Calculations on SbPS4 (antimony thiophosphate) (P2_1, No. 4) with r²SCAN+rVV10 yield a volume of 24.6 Å³ per atom. In experiments on SbPS4 (P-1), the volume is 25.58 Å³/atom (293 K, diffraction).
Calculations on VSi17N24 (Pm, No. 6) with DFT-r2SCAN yield a volume of 10.5 Å³ per atom.